Crystal, Symmetry, Theory, Result, measured
rock-salt YbS, Fm-3m, DFT (r2SCAN), stiffness matrix element C33 182 GPa; stiffness matrix element C44 42.3 GPa; stiffness matrix element C66 42.3 GPa, -
Ba2YInTe5, Cmc21, r2SCAN+rVV10, V/N 36.2 Å^3/atom, "volume 35.49 Å³/atom (153 K, diffraction)"